SnSi4CGe4 [R3m] by LDA → enthalpy of formation 0.29 eV per atom
2H-WSe2 [P63/mmc], -0.5% biaxial strain in the (0001) plane by PBE+D3(BJ) → a 3.264 Å, c 12.81 Å, calculated density 9.598 g cm⁻³, average nearest-neighbour interatomic distance 2.533 Å, minimum distance from W to its nearest neighbors 2.533 Å, distance from W to its farthest first-shell neighbor 2.533 Å [experimental value: unstrained WSe2 (P63/mmc): a = 3.28 Å; unstrained WSe2 (hexagonal, P63/mmc): density 9 g/cm³]
Rb2CuSbBr6 [P-3m1] by PBE+D4 → volume 32.3 Å³/atom
cubic zinc sulfide, at 6 GPa by GGA-PBEsol (remark: without LO-TO splitting) → maximum zone-center phonon frequency (no LO-TO splitting) 313 cm⁻¹ [experimental value: ZnS (F-43m) at ambient pressure: highest zone-centre phonon 277.5 cm⁻¹ (16 K, Raman scattering)]
hexagonal SrCuSb [P63/mmc, hexagonal], -2% uniaxial strain along [0001] by PET-MAD-S 1.6 (machine-learned potential) → volume 25.7 Å³/atom
B2NSb [P-6m2] by rVV10 → calculated density 3.995 g cm⁻³, average nearest-neighbour interatomic distance 1.952 Å, a 3.381 Å, c 6.609 Å, ⟨d_NN⟩ (Sb site, 3-fold coordination) 1.952 Å
orthorhombic CoPt2Ni [Cmmm, orthorhombic], +2% biaxial strain in the (010) plane by EAM (force field) → strain energy per atom 4.225 meV atom⁻¹, half-trace of the in-plane stress tensor (compression negative) 2.567 GPa
cubic CoCu [Fd-3m, cubic] by LDA → net spin moment 0.81 Bohr magnetons per atom
Pd2FeCo [Pmm2] by LDA → net spin moment 1.33 Bohr magnetons per atom
rhombohedral LaYAl2O6 [R32, rhombohedral] by GGA-PBEsol → enthalpy of formation -3.37 eV per atom
rhombohedral Sn3GeTe4 [R3m, rhombohedral], +2.4% biaxial strain in the (10-10) plane by GGA-PBEsol → c 11.09 Å, calculated density 6.333 g cm⁻³, average nearest-neighbour interatomic distance 2.943 Å, minimum distance from Te to its nearest neighbors 2.850 Å, distance from Te to its farthest first-shell neighbor 3.459 Å, strain along the (10-10) plane normal -2.064 %
CuSbF4 [Cmmm], at 4 GPa by GGA-PBEsol → a 6.813 Å, calculated density 5.184 g cm⁻³, average nearest-neighbour interatomic distance 2.070 Å, volume change -5.335 %
AlTaO4 [Cmmm] by GGA-PBEsol → calculated E_g^dir 1.810 eV
trigonal MoRu3 [P3m1, trigonal] by GGA-PBE → electronic density of states near the Fermi level (within about 0.4 eV) 0.942 states/eV per atom
NaLi2F3 [P21/m] by SevenNet-l3i5 (machine-learned potential) → VRH shear modulus G 27.24 GPa, Hill-averaged Young's modulus 68.09 GPa, highest zone-center phonon frequency of the computed cell 520.6 cm⁻¹, relative energy vs. P2/m ordering -16.04 meV atom⁻¹
Cu2WS4 [P-42m], -3% biaxial strain in the (001) plane by PBE0 → calculated VBM–CBM gap 2.78 eV [experimental value: Cu2WS4 (I-42m): optical gap 2.1 eV (roughly, at an unstated temperature, by diffuse reflectance, on a powder)]
trigonal Ag2AuAl [P3m1, trigonal], at 2.5 GPa by r²SCAN → a 2.941 Å, c 8.835 Å, calculated density 11.03 g cm⁻³, average nearest-neighbour interatomic distance 2.719 Å, ⟨d_NN⟩ (Au site, 12-fold coordination) 2.860 Å
rhombohedral InGaSe2 [R3m, rhombohedral] by PET-OMat-S+D3(BJ) (machine-learned potential) → elastic tensor component C44 9.69 GPa, ν_H 0.269
ZrTaN2 [P-3m1] by PET-OMat-S (machine-learned potential) (remark: without LO-TO splitting) → maximum zone-center phonon frequency (no LO-TO splitting) 515 cm⁻¹
trigonal MgCdZnO3 [P3m1, trigonal] by SevenNet-l3i5 (machine-learned potential) → volume 13.8 Å³/atom
monoclinic FeZnAsCl [Cm, monoclinic], -2.4% biaxial strain in the (001) plane by PBE+D3(BJ) → volume 21.7 Å³/atom
WPt2S6, 2D form by GFN1-xTB (tight binding) → electronic density of states near the Fermi level (within about 0.2 eV) 0.871 states/eV per atom
triclinic Se5S [P1, triclinic], +2% uniaxial strain along [001] by PET-OMat-S+D3(BJ) (machine-learned potential) → volume 25.1 Å³/atom
rhombohedral IGZO [R3m, rhombohedral] by LDA → volume 11.5 Å³/atom
cubic MnRhPdSn [F-43m, cubic], at 15 GPa by GGA-PBE → electronic density of states near the Fermi level (within about 0.2 eV) 0.615 states/eV per atom, average electron speed at the Fermi level 4.857 10⁵ m/s, spin polarisation near the Fermi level -23.55 %, largest local spin magnetic moment μ_spin 3.694 μB
PdNi2 [Immm], +1.5% uniaxial strain along [001], other dimensions held by MEAM (force field) → strain energy per atom 2.393 meV atom⁻¹, stress along the uniaxial loading direction (positive for tension) 4.002 GPa
cubic MnGa4 [Im-3m, cubic] by GGA-PBE → largest local spin magnetic moment μ_spin 1.213 μB [experimental value: ordered moment 0.8 μB (for Mn, at 1.5 K, by neutron powder diffraction, on a polycrystal)]
orthorhombic TiTaGe2Si2 [F222, orthorhombic] by r²SCAN → distance from Ge to its farthest first-shell neighbor 2.878 Å
orthorhombic SnGeTe4 [Cmmm, orthorhombic] by GGA-PBE → electronic density of states near the Fermi level (within about 0.2 eV) 0.904 states/eV per atom
rutile-type silica by GGA-PBEsol → highest zone-center phonon frequency of the computed cell 925.9 cm⁻¹
rhombohedral Co3Pd [R-3m, rhombohedral] by PET-OMat-S (machine-learned potential) → elastic tensor component C44 73.88 GPa, ν_H 0.294, polycrystalline longitudinal elastic wave velocity v_l 5.593 km s⁻¹, v_t (polycrystal) 3.020 km s⁻¹, θ_D^el 436.3 K
orthorhombic V3NbC4 [Cmmm, orthorhombic] by r²SCAN → calculated density 6.382 g cm⁻³, average nearest-neighbour interatomic distance 2.097 Å, a 5.995 Å, unit cell dimension b 8.481 Å, c 3.007 Å, ⟨d_NN⟩ (V site, 6-fold coordination) 2.107 Å